Crystal	Space group	System	Method	Mean atomic volume [Å³ per atom]	experiment
cubic spinel cadmium indate	-	-	CHGNet 0.3.0 (machine-learned potential)	14.5	volume = 13.75 Å³/atom (diffraction)
Ti4CN3	P4/mmm	-1% uniaxial strain along [001]	PET-OMAD-S (machine-learned potential)	9.4	-